Benchmark for LiNb6Cl19 (Pmma)

Volume: measured: 23.55 Å³/atom (diffraction) | calculated: r²SCAN+rVV10 23.42 Å³/atom